Q: What does PBEsol give for fluorite cerium dioxide (remark: without LO-TO splitting)?
A: The top zone-centre optical mode is 435 cm^-1.
When it is measured, the highest zone-centre phonon is 462 cm⁻¹ (cubic fluorite, powder, Raman spectroscopy).

Q: What does r²SCAN give for gamma-ZrH [P42/mmc] (+2.25% shear strain between [001] and [100])?
A: The calculated band gap is 0.0 eV.

Task: estimate the WC result for TaRuRhTi [No. 99].
Answer: volume 15 Å3/atom

Task: estimate the rev-vdW-DF2 result for ordered Zr₀.₅Hf₀.₅NbN₂ [No. 187] (remark: doubtful: it includes the strain energy of another functional's geometry).
Answer: heat of formation -1.6 eV per atom